DFT results

compound & space group & case & functional & V/N [Å3/atom] & lab value \\
\hline
hafnium zirconium niobium nitride (HfZr$_{2}$NbN$_{4}$) & R3m & - & MACE-MPA-0 (machine-learned potential) & 12 & - \\
TiTaCSi & R3m & at p = 1.5 GPa & GGA-PBE & 14 & - \\
zinc-blende aluminum phosphide & F$\bar{4}$3m & - & GGA-PBE & 21 & - \\
yavapaiite-type BaGeP$_{2}$O$_{8}$ & - & - & MACE-MPA-0 (machine-learned potential) & 14 & volume = 12.95 Å³/atom (293 K, diffraction) \\
NaCr8O13 & R-3 & - & PBE+U & 11 & - \\
niobium aluminum nitride (Nb$_{4}$AlN$_{5}$) & R$\bar{3}$m & - & MACE-MPA-0 (machine-learned potential) & 10 & - \\
Hf3TiO8 & Pmm2 & - & GGA-PBE & 11 & - \\
lithium bismuth chloride (LiBiCl$_{6}$) & R$\bar{3}$ & +1% uniaxial strain parallel to [0001] & PET-OMat-S (machine-learned potential) & 27 & - \\
MgB$_{2}$TiO$_{6}$ & R$\bar{3}$ & - & GGA-PBE & 9 & - \\
TaWS4 & P-6m2 & +1.6% uniaxial strain along [11-20] & PBE+D3(BJ) & 18 & - \\
FeAg3 & Pmm2 & - & GGA-PBE & 17 & - \\
zinc zirconium nitride (ZnZrN$_{2}$) & Ima2 & - & PET-MAD-S 1.6 (machine-learned potential) & 18 & - \\